Computed values

According to LAK + Boltzmann transport with a constant mean free path, Nb2CP MAX phase (r2SCAN structure) (remark: the same calculation in r2SCAN missed its lab check) has a 295 K Hall concentration (unsigned, from the mean Hall coefficient) of 5.01 ×10²² cm⁻³ and a carrier Hall mobility normalised to a mean free path of 1 nm at 295 K of 1.00 cm2/V·s.
At the r2SCAN+rVV10 level, Ta/N co-substituted polar orthorhombic ZrO2, Ta at 6.25% of the cation sublattice and N at 3.12% of the anion sublattice (stress-free, one quasi-random Zr30Ta2O62N2 cell) shows a unit-cell volume per cation site of 33.76 Å^3 and an average anion off-centring along the polar direction, relative to the fluorite sites of 0.284 Å.
At the RPBE level, interstitial O at the coincidence interface of tetragonal MoSi2(110) with bcc Ta(110) (one solute atom per 1.06 nm², matched at 3:7 surface cells, rotated by 24.7°, Ta strained by 1.4% and -3.1%) (remark: the same calculation in r2SCAN missed its lab check; an idealized interface, with no sites tried inside the Ta; the conductor would break within itself first) shows a Rice-Wang change in cleavage work per impurity atom (negative when embrittling), impurity left on the MoSi2 side of the cleaved interface of 0.03 eV.
According to one-shot HSE06 on r2SCAN+rVV10 orbitals and geometries, a free-standing (101) film of 8 cation layers cut from polar orthorhombic (Pca21) Hf0.5Zr0.5O2 (polar axis c, Hf and Zr in alternate planes, 1×2 cell, with 1 × (OH⁻ added on the positive face and H⁺ added on the negative face) per 74 Å² cell) (remark: not checked against measurements; includes the effect of the field from its faces' net charge) has a surface excess energy per unit area relative to the parent crystal and gaseous H2O at 0 K, averaged over both sides of 1.437 J/m^2, an excess energy over the bulk monoclinic (P21/c) polymorph and free H2O molecules at 0 K of 478.9 meV per cation and a ΔE_rxn per pair of charges added to the faces (clean-slab reference, H2O consumed, exothermic if negative) of -3.359 eV.
According to r2SCAN-D4//ωB97X-D3(BJ), the gas-phase dissociative ionization e⁻ + ZrCl2(OMe)2 → ZrCl2(OMe) + OCH3⁺ (rearranged) + 2 e⁻ (remark: not checked against measurements) has a thermochemical threshold Eth(0 K) of 12.18 eV.
According to DFT-r2SCAN, a nearest-neighbor V_{In}–Si_{In} pair in bixbyite In2O3 (No. 206) (charge -2, on the In site with 6 O at 2.18 Å and the In site with 6 O at 2.13 to 2.23 Å) (remark: such values missed their lab check) has an initial-state O 1s ΔBE referenced to the defect-free host (1 atom, distance to defect center 1.5 Å, algebraic minimum over 2 nonequivalent sites at that distance) of -0.91 eV, an initial-state O 1s core-level shift (CLS, binding-energy scale) from pristine bulk for one atom in the shell 1.5 Å from the defect center, higher in value of the shell's 2 site classes of -0.64 eV, an initial-state chemical shift of the oxygen 1s binding energy for one atom 2.7 Å from the centre of the defect, referenced to the perfect lattice of -0.25 eV, an initial-state chemical shift of the oxygen 1s binding energy for one atom 2.8 Å from the centre of the defect, referenced to the perfect lattice of -1.29 eV, an initial-state chemical shift of the oxygen 1s binding energy for one atom 3.0 Å from the centre of the defect, referenced to the perfect lattice of -1.47 eV and an initial-state chemical shift of the oxygen 1s binding energy for one atom 3.2 Å from the centre of the defect, referenced to the perfect lattice of -1.32 eV.
At the HSE06 on r2SCAN+rVV10 geometries level, magnesium replacing aluminum paired with oxygen replacing nitrogen at the 180-degree domain wall on (11-20) in wurtzite AlN (the armchair inversion boundary, charge 0, defect at (0.333, 0.667, 0) and (-0.333, 0.333, 0) of the non-polar parent's cell, one defect per 107 Å² of wall) (remark: not checked against measurements) shows an E_bind (defect–wall, positive when attractive) of 0.101 eV and an absolute value of the defect energy difference between the two domains of 0.000 eV.
At the PBE0-D3(BJ) level, gaseous InCl2(OH) shows a r_min(In–Cl), centre to ligand of 2.292 Å, a r_max(In–Cl), central atom to ligand of 2.308 Å, an In-L bond length (L bound through O) of 1.962 Å, an IAO charge on the central In of 1.17 e and a Bader charge of the central In atom of 1.70 e.
According to DFT-r2SCAN, Nb5Ni4P4 (No. 87) has a lattice parameter a of 9.930 Å and a lattice parameter c of 3.511 Å. When it is measured, a = 9.93, c = 3.524 Å.
At the DFT-HSE06 level, a Zn_{i} center in cubic GaSb (remark: an unsure finite-size correction; a lower state may be missing; this method missed its lab check on levels) shows a 0–0 transition energy for hole capture starting from charge state 0 of 0.44 eV, a Franck-Condon shift dFC for capture of a hole by a center of charge 0 of 0.06 eV, a vertical emission energy for radiative hole capture by the 0 state of 0.39 eV and an emission FWHM at 300 K for hole capture in charge state 0 of 0.13 eV.
According to RPBE on rescaled r2SCAN geometries, a free-standing 0.44 nm thick (11-20) film of TaN (No. 187) (3 atomic layers) (remark: this method missed its lab check on elements' work functions) has a work function Φ of 4.23 eV.
According to DFT-r2SCAN, the jump of one host Pd atom into a neighboring Pd vacancy in PdSi (Pnma) (2.88 Å jump with fractional vector -0.5, 0, 0.12) (remark: not checked against measurements) has a forward hop barrier of 2.28 eV.
At the HISS level, an As_{O} center in monoclinic Ga2O3 (on the O site with 3 Ga neighbours at a mean 1.91 Å, net spin 1 μB at charge +2 and 0 μB at charge +1, in a metastable form at charge +1) (remark: one charge is never the lowest (negative U)) shows an offset ΔQ of the potential energy curve minima for charge states +2 and +1 of 3.28 amu^½ Å and a maximum ionic displacement between the +2 and +1 charge states of 0.18 Å.
At the CCSD(T)//PBE0-D3(BJ) level, the gas-phase reaction SiH3(nPr) → SiH2 + C3H8 shows an enthalpy of reaction at 298 K of 218.7 kJ/mol.
At the r2SCAN on r2SCAN+rVV10 geometries level, an F atom (in C2F3O2; bonded to C, and to Al of the surface) of reacted CF3COOH (split into C2F3O2 (on Al) and H (on O)) on pristine (0001) facet of α-phase Al2O3 (coverage 0.73 per nm²) (remark: other products may be lower) shows a F Bader charge (ground state) of -0.69 e, a Q_Bader of F (final state, incl. core-hole charge) of 0.02 e and an adsorbate Bader electron gain in the core-hole state (overstates charge transfer) of 0.11.
At the r2SCAN+rVV10 level, antipolar orthorhombic (Pbca) Hf0.5Zr0.5O2 with Lu on 3.12% of the cation sites and Ta on 3.12% of the cation sites (stress-free, one quasi-random Hf15Zr15LuTaO64 cell) shows a mean atomic charge of Lu from Bader analysis of 2.22 e, a mean atomic charge of Hf from Bader analysis of 2.73 e, a mean atomic charge of Zr from Bader analysis of 2.69 e, a mean atomic charge of Ta from Bader analysis of 3.04 e and a mean atomic charge of O from Bader analysis of -1.35 e.
At the r2SCAN-D4//ωB97X-D3(BJ) level, the gas-phase dissociative electron attachment e⁻ + i-Si4H10 → SiH(SiH3)2 + SiH3⁻ (remark: not checked against measurements) shows a thermochemical threshold Eth(0 K) of 1.65 eV.
At the r2SCAN-D4//ωB97X-D3(BJ) level, the gas-phase dissociative electron attachment e⁻ + SiH3(OMe) → SiH3 + OCH3⁻ (remark: not checked against measurements) shows a thermochemical threshold Eth(0 K) of 2.95 eV.
According to r2SCAN+rVV10, wurtzite GaN with In on 33.3% of the cation sites ((0001) film at +1% biaxial strain, one quasi-random Ga32In16N48 cell) has a density of 6.431 g/cc, an effective polar phonon frequency for E ⊥ c of 504 1/cm and an effective polar phonon frequency for E ∥ c of 484 1/cm.
At the DFT-r2SCAN level, a V_{Zr} center in m-ZrO2 (net spin 0 μB at charge -2 and 1 μB at charge -3, in a metastable form at charge -3) (remark: one charge is never the lowest (negative U)) shows an offset ΔQ of the potential energy curve minima for charge states -2 and -3 of 6.98 amu^½ Å and a maximum ionic displacement between the -2 and -3 charge states of 1.16 Å.
At the r2SCAN+rVV10 level, the band of the O-H stretch of OH bonded to Ge (3 modes per cell) at the reacting site before the step O-H* + Hf(NEtMe)4 → O-Hf(NEtMe)3* + HNEtMe on Ge(100)-2×1 saturated with one OH and one H per dimer (OH groups aligned on one side of the row) (1.3 nm² cell) (remark: not checked against measurements; this method's intensities are noisy on Si and Ge, and weak ones by twofold or more) shows an integrated IR absorption intensity per cell, polarised along the surface normal of 37 km/mol.
According to RPBE//rev-vdW-DF2, Mo(N(CH3)2)4(NH) adsorbed on Mo/N-terminated β-Mo2N(001) (remark: the same calculation in rev-vdW-DF2 missed its lab check) has a formation energy taking Mo(s), CH4(g), NH3(g) and H2(g) as the reference states of 9.97 eV.
At the DFT-PBEsol level, Y4C5 (No. 55) (r2SCAN structure, axes c < a < b) shows a specific Sharvin conductance, (001) plane of 0.395 ×10¹⁵ S/m², a specific Sharvin conductance, (100) plane of 0.294 ×10¹⁵ S/m², a specific Sharvin conductance, (010) plane of 0.318 ×10¹⁵ S/m², a specific Sharvin conductance, (110) plane of 0.316 ×10¹⁵ S/m², a specific Sharvin conductance, (101) plane of 0.391 ×10¹⁵ S/m² and a specific Sharvin conductance, (011) plane of 0.399 ×10¹⁵ S/m².
According to DFT-r2SCAN, a nearest-neighbor H_{i}–N_{O} pair in α-quartz SiO2 (No. 154) (charge 0, atom: N with 1 H at 1.02 Å and 2 Si at 1.69 to 1.70 Å, part of the defect) has a net Bader charge on N in the ground state of -1.99 e.
According to RPBE//rev-vdW-DF2, an adlayer of CO on Ru(0001) (1.02 nm² cell) (remark: the surface itself rearranges; at best metastable in rev-vdW-DF2; a forced packing, past saturation) has a ΔE_ads per adsorbate (mean, 19.6 nm^-2, negative = exothermic) of 0.41 eV.
According to HSE06 ΔSCF on r2SCAN geometries, a Ga atom (with a share of the trapped electrons; neighbours O at 1.89, 1.90 and 1.93 Å; nearest metal Zn at 2.42 Å; 3.73 Å from the defect) at interstitial H (charge -1; as a hydroxyl; nearest metals Zn at 2.4 Å, Zn at 2.6 Å, In at 2.8 Å, Zn at 3.2 Å and In at 3.3 Å) in InGaZnO4 in a low-density amorphous state at 5.53 g/cm³ (remark: not checked against measurements; a learned potential made the glass; metals trap two of the electrons, and in HSE06 such forms are almost never as stable as charge +1; without the cell's charged background, about 0.2 eV higher per unit of positive charge) has a Ga 2p core-level shift (CLS) from the mean Ga binding energy in the pristine film of -0.81 eV.
At the harmonic transition-state theory on r2SCAN+rVV10//rev-vdW-DF2 level, the reaction CH2NC(CH3)NC* + O* → CHNC(CH3)NC* + OH* on Ir(111) (remark: the same calculation in rev-vdW-DF2 missed its lab check on barriers) shows a log10 of the forward rate coefficient in s⁻¹ per surface site at 200 °C, for unit coverages of the reactants of 2.7, a log10 of the forward rate coefficient in s⁻¹ per surface site at 300 °C, for unit coverages of the reactants of 4.5, a log10 of the forward rate coefficient in s⁻¹ per surface site at 400 °C, for unit coverages of the reactants of 5.7 and a log10 of the site-normalized backward rate constant in s⁻¹ at unit coverages, 300 °C of 4.8.
According to ωB97M-V/SMD//B3LYP-D4, Si–O scission in Si(OH)3-OH by H2PO4⁻(aq) (3 further explicit waters, etchant at 1 mol/L, an alternative to the lowest path found, associative path) (remark: this method missed its lab check) has a Gibbs energy of activation at 25 °C taken as the largest increase from the reactants or any preceding minimum of 59.4 kJ/mol.
According to ωB97M-V//ωB97X-D3(BJ), gas-phase negative ion formation via e⁻ + C3H6 → CH3CCH2⁻ + H (parent molecule: propene) (remark: not checked against measurements) has a thermochemical threshold Eth(0 K) of 3.92 eV.
At the ωB97M-V//ωB97X-D3(BJ) level, gaseous YCp (name: (cyclopentadienyl)yttrium) (remark: not checked against measurements) shows a vertical detachment energy (VDE) of the anion of 0.28 eV.
At the scalar-relativistic CCSD(T) level, an isolated N⁰–Zr⁰ atom pair (lowest electronic state found, relative to the separate atoms) (remark: not checked against measurements; less sure, as one determinant describes the pair poorly) shows a two-body interaction energy at 0.8 Å separation of 116.6 eV.
At the DFT-r2SCAN level, Zr-doped wurtzite AlN with Zr on 6.25% of cation sites and charge-compensating vacancies on 2.08% of cation sites (stress-free, one quasi-random Al44Zr3N48 cell) (remark: not checked against measurements) shows a lattice parameter a of 3.153 Å and a lattice constant c of 4.965 Å.